formula & space group & system & theory & computed bandgap [eV] & experiment \\
\hline
α-KrF2 & I4/mmm & at 1.5 GPa & DD-RSH-CAM & 8.5 & - \\
Ni2RhAl3 & P3m1 & - & HSE06 & 0.0 & - \\
Mo2Co3Pt2Ni & I-4m2 & - & HSE06 & 0.0 & - \\
RbTlF$_2$ & Amm2 & - & PBEsol & 3.0 & - \\
Gd$_2$Rh$_3$Al & R$\bar{3}$m & under an applied pressure of 5 GPa & HSE06 & 0.0 & - \\
Mn$_4$NiC$_2$As & P$\bar{6}$m2 & - & HSE06 & 0.0 & - \\
chalcopyrite CdSiP$_2$ & - & under uniaxial strain of -0.8% in the [110] direction & GLLB-SC & 2.4 & unstrained CdSiP2 (chalcopyrite, I-42d): band gap = 2.2 eV (0 K) \\
MoInO$_4$ & Cmmm & - & HSEsol & 1.9 & - \\
CB$_4$Cl$_6$O & R3m & - & GLLB-SC & 6.6 & - \\
CdZn$_2$SeTe$_2$ & P3m1 & - & PBEsol & 0.2 & - \\
ZrTa$_2$Fe$_3$ & P4/mmm & - & SCAN & 0.0 & - \\
LaAsO4 & I41/amd & on the lattice of LaVO4 & HSE06 & 6.1 & - \\
TiSi & Cmmm & under uniaxial strain of +1.5% in the [001] direction & PBEsol & 0.0 & unstrained TiSi (Pnma): band gap = 0 eV (metallic, no gap) \\
GaSnO$_3$ & P$\bar{3}$1m & - & PBEsol & 1.4 & - \\
Mg$_3$Cd$_2$HgTe$_6$ & Cm & under uniaxial strain of -3% in the [100] direction & HSE06 & 1.7 & - \\
LuNiP2 & P4/nmm & - & HISS & 0.0 & - \\
C$_4$H$_{20}$Cl$_6$Ir$_2$O$_6$ & P$\bar{1}$ & +0.8% isotropic strain within the (001) plane & r2SCANh & 3.4 & - \\
Bi & P63/mmc & - & SCAN+rVV10 & 0.0 & Bi (phase not stated): band gap = 0.8 eV (monolayer, planar honeycomb bonded to SiC(0001), topologically nontrivial gap) \\
C$_6$H$_6$N$_4$O$_2$ & P$\bar{1}$ & - & DD-r2SCANH & 5.8 & - \\
KAgPtF$_6$ & P312 & +2% (0001) biaxial strain, out-of-plane dimension fixed & vdW-DF & 2.2 & - \\
ZnAuSb & P6$_3$mc & -1.5% isotropic strain within the (0001) plane & PBEsol & 0.0 & - \\
La3Ni2C6 & I4/mmm & - & HSE06 & 0.0 & - \\
Ga$_7$AlAs$_2$Sb$_6$ & Pm & +1.6% isotropic strain within the (001) plane & HSE06 & 0.3 & - \\
MgSnAs$_2$O$_8$ & C2/m & - & SCAN & 2.5 & - \\
VAu$_4$ & C2/m & -2.4% (001) biaxial strain, out-of-plane dimension fixed & HSE06 & 0.0 & - \\
Mg$_2$MnTeO$_6$ & P1 & parallel spin configuration & optPBE-vdW & 0.2 & - \\
Ca2SiTe4 & Imma & Imma order with 46% unlike pairs & HSE06 & 0.0 & - \\
PbHfS$_3$ & R3c & -2.4% (0001) biaxial strain, out-of-plane dimension fixed & r²SCAN & 1.3 & - \\
LaYAl$_2$O$_6$ & Pmma & Pmma chemical order, 33% hetero-pairs & HSE06 & 5.6 & - \\
SrZrTeO$_6$ & P312 & - & HSE06 & 4.6 & - \\
CdPb$_4$S$_5$ & I4/mmm & under uniaxial strain of -2% in the [100] direction & LAK & 1.1 & - \\
Bi$_2$Ir$_2$O$_7$ & Fd$\bar{3}$m & +1.5% isotropic strain within the (111) plane & PBEsol & 0.0 & unstrained Bi2Ir2O7 (Fd-3m): band gap = 0 eV (a metal, no gap) \\